GGA-PBEsol gives Al2 Ga3 N2 Sb3 (I-4m2) a volume of 19.9 Å³ per atom.

optB88-vdW gives HgZn4S5 (I-4) a volume of 20.9 Å³ per atom.

GGA-PBEsol gives Fe4Co3PtB4 (Amm2) a volume of 9.0 Å³ per atom.

BEEF-vdW gives Ga4 In3 P3 Sb4 (R3m) (+0.75% uniaxial deformation along [0001]) a volume of 29.2 Å³ per atom.

LDA gives Sc5Ag4Tl (P4/mmm) a volume of 19.3 Å³ per atom.

r²SCAN gives Co1 Ni3 (P63/mmc) (-1.2% biaxial strain parallel to (0001)) a volume of 10.4 Å³ per atom.

MS-PBEl predicts that FeNiSb (P-62m) (remark: not the ground state) has a volume of 15.1 Å³ per atom.

r²SCAN predicts that Bi1 Sc2 Se1 (Pmmn) has a volume of 23.7 Å³ per atom.

r²SCAN gives Cd1 Hg3 S3 Se1 (R3m) a volume of 21.6 Å³ per atom.

r2SCAN+SOC predicts that As1 La1 Pt2 Sb1 (P4/nmm) has a volume of 21.3 Å³ per atom.

PET-OMat-S (machine-learned potential) gives Lu6 O12 Ta1 (R-3) (-3% biaxial strain parallel to (0001)) a volume of 12.4 Å³ per atom.

HISS predicts that Au4 Mn1 Nb5 (P4/mmm) has a volume of 16.7 Å³ per atom.

r²SCAN predicts that C1 Sc2 (P-3m1) has a volume of 18.1 Å³ per atom.

LDA predicts that elemental sulfur (C2221) has a volume of 21.8 Å³ per atom. As measured, S (Fddd) has a volume of 26.15 Å³/atom (293 K, diffraction).

r2SCAN+D3(BJ) gives S1 Se3 Sn1 Te2 Zr2 (Cm) a volume of 27.9 Å³ per atom.

r²SCAN gives gamma-manganous sulfide (P63mc) (at p = 1.5 GPa) (remark: not the ground state) a volume of 22.1 Å³ per atom. Measurements on MnS (F-43m) at ambient pressure find a volume of 21.95 Å³/atom (diffraction).

rVV10 gives C4 Mn1 N1 S5 (C2/c) (at p = 4 GPa) a volume of 17.9 Å³ per atom.

GGA-PBEsol predicts that Er1 Ga4 Hf2 (I4/mmm) has a volume of 19.0 Å³ per atom.

MACE-MPA-0 (machine-learned potential) predicts that Al3 Rh4 Sc1 (R-3m) has a volume of 14.3 Å³ per atom.

r²SCAN predicts that InBAs2 (R3m) has a volume of 20.7 Å³ per atom.

PET-OMat-S (machine-learned potential) predicts that Cu1 Hf1 Ru2 (P4/mmm) (at p = 8 GPa) has a volume of 14.3 Å³ per atom.

MACE-MPA-0 (machine-learned potential) gives C1 Fe2 Ru1 Zn1 (P4/mmm) (at p = 15 GPa) a volume of 10.9 Å³ per atom.

r2SCAN+D4 gives C10 F8 (P21/c) a volume of 12.0 Å³ per atom. In experiments on it, the volume is 11.76 Å³/atom (100 K, diffraction).

GGA-PBEsol predicts that Pb3 Se4 (C2/m) has a volume of 29.4 Å³ per atom.